| Formula | Symmetry | System | Functional | Remark | Result | observed |
|---|---|---|---|---|---|---|
| Cs3LuBr6 | Fm-3m | - | r²SCAN | - | formation energy from the elements -2.2 eV atom⁻¹ | - |
| ordered CsSnCl1.5Br1.5 | P4mm, no. 99 | +1.6% biaxial strain in the (110) plane | PBE+D3 | - | theoretical minimum direct band gap 0.931 eV | unstrained CsSnCl1.5Br1.5 (alloy, Pm-3m): band gap = 2.26 eV (diffuse reflectance) |
| GaInAlN3 | I4mm, no. 107 | - | SevenNet-l3i5 (machine-learned potential) | - | Hill shear modulus 72.93 GPa; VRH Young's modulus 191.8 GPa; C11 417.0 GPa; C12 49.20 GPa; C13 102.5 GPa; C33 239.7 GPa | - |
| ordered Sn0.25Ge0.75Se | Pm, no. 6 | - | rev-vdW-DF2 | - | cell parameter a 4.422 Å; lattice parameter b 3.959 Å; cell parameter along the c axis 11.16 Å; mass per unit volume 5.547 g/cc; mean nearest-neighbor separation 2.617 Å; lattice angle β of the conventional cell 90.39 deg | - |
| GaAlNP | Cm | - | r²SCAN | - | theoretical minimum direct band gap 0.502 eV | - |
| TlCsBr3 | Pm-3m, no. 221 | - | SevenNet-0 (machine-learned potential) | - | lowest zone-centre optic mode frequency (negative when imaginary) 23.57 1/cm | - |
| AlN (aluminium nitride) | - | on the lattice of GaN | GGA-PBE | without LO-TO splitting | highest optical phonon frequency at Γ 632 1/cm | AlN (F-43m): highest zone-centre phonon = 646 cm⁻¹ (film, infrared spectroscopic ellipsometry) |
| C16 NiZr2 | - | -4.5% uniaxial strain along [100], other dimensions held | GGA-PBE | - | mean nearest-neighbor separation 2.664 Å; shortest Zr–neighbor distance in the first coordination shell 2.688 Å; longest Zr–neighbour distance in the first coordination sphere 3.427 Å | - |
| Mn3CrO6 | R3, no. 146 | - | BLYP | - | formation energy from the elements -1.9 eV atom⁻¹ | - |
| W2Mo2S7Se | Pm | - | MACE-MPA-0+D3(BJ) (machine-learned potential) | without LO-TO splitting | highest optical phonon frequency at Γ 461 1/cm | - |
| ordered In0.625Ga0.375N | P-4, no. 81 | - | GFN1-xTB (tight binding) | without LO-TO splitting | highest optical phonon frequency at Γ 483 1/cm | - |
| ZnNiLa2Sb4 | P-4m2, no. 115 | -2.4% biaxial strain in the (110) plane | GGA-PBEsol | - | density of states within about 0.2 eV of the Fermi energy 0.316 states/eV per atom; direction-averaged in-plane stress σip (positive for tension) -3.635 GPa | - |
| 2H-carborundum | P63mc, no. 186 | - | GGA-PBE | - | electron band mass 0.36 m_0 | SiC (α, P63mc): electron mass = 0.6 m_e (averaged effective mass) |
| ordered Sn0.5Ge0.5Se | Pm, no. 6 | +2.4% shear strain between [001] and [010] | r²SCAN+rVV10 | doubtful: the gap is so narrow that the bands may be crossed or inverted | theoretical minimum direct band gap 0.147 eV | - |
| In2CaSe4 | I-4, no. 82 | - | HSE06@PBE | - | theoretical minimum direct band gap 2.580 eV | - |
| NbCr3Ta2C6 | Pmmm, no. 47 | +0.75% uniaxial strain along [010] | GGA-PBEsol | - | cell parameter a 3.055 Å; lattice parameter b 4.321 Å; cell parameter along the c axis 9.163 Å; mass per unit volume 9.374 g/cc; mean nearest-neighbor separation 2.155 Å; shortest Nb–neighbor distance in the first coordination shell 2.160 Å | - |
| h-boron nitride | P63/mmc, no. 194 | -0.75% biaxial strain in the (0001) plane | GW (G0W0@PBE) | - | theoretical energy gap 5.0 eV | unstrained BN (hexagonal, P63/mmc): band gap = 6.0 eV (direct) |
| Sn2In2Au | I4/mmm, no. 139 | - | optB88-vdW | without LO-TO splitting | highest optical phonon frequency at Γ 105 1/cm | - |
| ZnSiO3 (zinc metasilicate) | R32, no. 155 | +2% biaxial strain in the (0001) plane | rigid-ion Morse (force field) | - | V/N 9 Å^3/atom | unstrained ZnSiO3 (C2/c): volume = 11.05 Å³/atom (diffraction) |
| RuPdNi2Ge4 | Pm | -0.75% biaxial strain in the (001) plane | PET-OMat-S (machine-learned potential) | - | V/N 15 Å^3/atom | - |
| ordered Si0.5Ge0.25Sn0.25 | P3m1, no. 156 | -3% biaxial strain in the (0001) plane | rVV10 | - | V/N 24 Å^3/atom | - |
| Ti3PbBa2O9 | P4/mmm, no. 123 | - | GGA-PBE | - | theoretical minimum direct band gap 1.965 eV | - |
| Sn2Ge2SeTe3 | Cm | - | PET-MAD-S 1.6 (machine-learned potential) | - | formation energy from the elements -0.2 eV atom⁻¹ | - |
| ordered Sn0.75Si0.25O2 | C2, no. 5 | on the lattice of SiGe3O8 | LDA | - | hole eff. mass (directional harmonic avg.) 2.180 m_0 | - |
| Ni3Co3Mn2 | P-4m2, no. 115 | - | GGA-PBEsol | - | magnetization M 1.0 μB/atom | - |
| Al2NiCo | P4/mmm, no. 123 | - | rSCAN | - | density of states within about 0.2 eV of the Fermi energy 0.499 states/eV per atom; mean Fermi velocity ⟨vF⟩ 4.114 10⁵ m/s | - |
| δ-MoN | P63mc | -1.2% biaxial strain in the (0001) plane | GGA-PBE | - | V/N 10 Å^3/atom | unstrained MoN (P63mc): volume = 10.01 Å³/atom (diffraction) |
| tetragonal SrTiO3 | I4/mcm | - | GGA-PBE | - | cell parameter a 5.564 Å; cell parameter along the c axis 7.900 Å; mass per unit volume 4.984 g/cc; mean nearest-neighbor separation 2.115 Å | a = 5.51, c = 7.798 Å (tetragonal, below 105 K); SrTiO3 (Pm-3m): density = 5.12 g/cm³ (293 K) |
| HfTaNbN3 | P21/m | - | GGA-PBEsol | - | cell parameter a 5.509 Å; lattice parameter b 3.091 Å; cell parameter along the c axis 7.622 Å; mass per unit volume 12.65 g/cc; mean nearest-neighbor separation 2.173 Å; lattice angle β of the conventional cell 90.23 deg | - |
| Au4NF | P-43m, no. 215 | at 2.5 GPa | PBE+D3 | - | theoretical energy gap 0.0 eV | - |
| Ni4Pd3Ge4Si | I4mm, no. 107 | -1% biaxial strain in the (001) plane | GGA-PBEsol | - | V/N 13 Å^3/atom | - |
| Sn4Si4C5Ge3 | Pm | -2.25% biaxial strain in the (100) plane | GGA-PBEsol | - | V/N 16 Å^3/atom | - |